First-principles data

According to LDA, HfNbAlC (P-3m1, No. 164) has an E_f of -0.68 eV per atom.
At the WC level, CdAl (R-3m, No. 166) (remark: doubtful) shows an average vF of 14.62 10⁵ m/s.
According to PET-MAD-S 1.6 (machine-learned potential), TiNbSi2 (Immm, No. 71) (-3.6% strain applied along the [010] axis) (remark: without LO-TO splitting) has a highest phonon wavenumber at q = 0 (without LO–TO splitting) of 367 cm^-1.
According to revTPSS, tetragonal WSi2 has an electronic density of states near the Fermi level (within about 0.2 eV) of 0.085 states/eV per atom.
According to PBEsol, InAl2Bi3 (I-4m2, No. 119) has a V/N of 33.9 A^3/atom.
At the rev-vdW-DF2 level, ZrOS (P3m1, No. 156) shows a single-crystal elastic constant C33 of 35.15 GPa, a single-crystal elastic constant C44 of 12.23 GPa and a hole eff. mass (directional harmonic avg.) of 0.481 mₑ.
According to revPBE, ilmenite-type SnMnO3 (at 2.5 GPa) has a V/N of 12.6 A^3/atom. In the lab, SnMnO3 (R-3) at ambient pressure shows a volume of 12.02 Å³/atom (diffraction).
According to r²SCAN, HfSb (Pm-3m, No. 221) has a theoretical E_gap of 0.00 eV.
According to PBE, BaSrTi2O6 (P4/mmm, No. 123) (-3% (110) biaxial strain, out-of-plane dimension fixed) has an effective mass of electrons of 0.55 mₑ.
According to r²SCAN, cubic K2TeBr6 has an effective mass of electrons of 0.39 mₑ.
At the LDA level, Si2GeO6 (C222) (+2% biaxial strain in the (001) plane) (remark: doubtful) shows a hole eff. mass (directional harmonic avg.) of 2.748 mₑ.
According to LDA, TlGaPAs (Pmm2, No. 25) (remark: without LO-TO splitting) has a highest phonon wavenumber at q = 0 (without LO–TO splitting) of 330 cm^-1.